DFT results

- ScInN2 [P4mm]: r2SCAN (remark: without LO-TO splitting) ω_max(Γ) 641 cm⁻¹
- Cu2CaSiS4 [I-42m, #121], -0.8% strain applied along the [100] axis: LDA (remark: without LO-TO splitting) ω_max(Γ) 526 cm⁻¹
- quartz (silicon dioxide) [P3_221, #154], under biaxial strain of -2% in the (0001) plane: r2SCAN (remark: without LO-TO splitting) ω_max(Γ) 1160 cm⁻¹ [experimental value: unstrained SiO2 (P3221): highest zone-centre phonon 1157 cm⁻¹ (1.5 K, infrared reflectivity fit)]
- NbMo4Si [Amm2]: HSE06 (remark: without LO-TO splitting) ω_max(Γ) 320 cm⁻¹
- HfPt2Se5Te [P3m1], -0.8% biaxial strain in the (0001) plane: rVV10 (remark: without LO-TO splitting) ω_max(Γ) 213 cm⁻¹
- In3BP4 [P-4m2, #115]: GFN1-xTB (tight binding) (remark: without LO-TO splitting) ω_max(Γ) 570 cm⁻¹
- gallium monochloride (GaCl) [Cmcm, #63]: PET-OMat-S+D3(BJ) (machine-learned potential) (remark: doubtful: it relaxed to a cell whose proportions differ from the given one's by over 8%; without LO-TO splitting) ω_max(Γ) 317 cm⁻¹
- AuBa2P [Fm-3m, #225]: PBEsol (remark: without LO-TO splitting) ω_max(Γ) 145 cm⁻¹
- SnZrTe4 [P3m1, #156]: rVV10 (remark: without LO-TO splitting) ω_max(Γ) 193 cm⁻¹
- chalcostibite CuSbS2 [Pnma], -2.4% biaxial strain in the (001) plane, other dimensions held: PET-OMat-S+D3(BJ) (machine-learned potential) (remark: without LO-TO splitting) ω_max(Γ) 376 cm⁻¹ [experimental value: CuSbS2 (orthorhombic chalcostibite, Pnma): highest zone-centre phonon 332 cm⁻¹ (film, Raman spectroscopy)]
- Zn2PbO4 [Cmmm]: MACE-MPA-0 (machine-learned potential) (remark: without LO-TO splitting) ω_max(Γ) 548 cm⁻¹
- BaSrCa2P2O [I4mm]: HSE06 (remark: without LO-TO splitting) ω_max(Γ) 380 cm⁻¹
- Al3Si2N3O4 [I-4m2, #119]: MACE-MPA-0 (machine-learned potential) (remark: without LO-TO splitting) ω_max(Γ) 957 cm⁻¹
- ZnCd3Se3Te [Pm, #6], biaxially strained by -2.4% in the (010) plane, cell otherwise fixed: HSE06 (remark: without LO-TO splitting) ω_max(Γ) 225 cm⁻¹
- Al4AsSb3 [I-42m, #121]: PBEsol (remark: without LO-TO splitting) ω_max(Γ) 347 cm⁻¹
- Zn3HgCdS5 [R3m, #160]: PBEsol (remark: without LO-TO splitting) ω_max(Γ) 338 cm⁻¹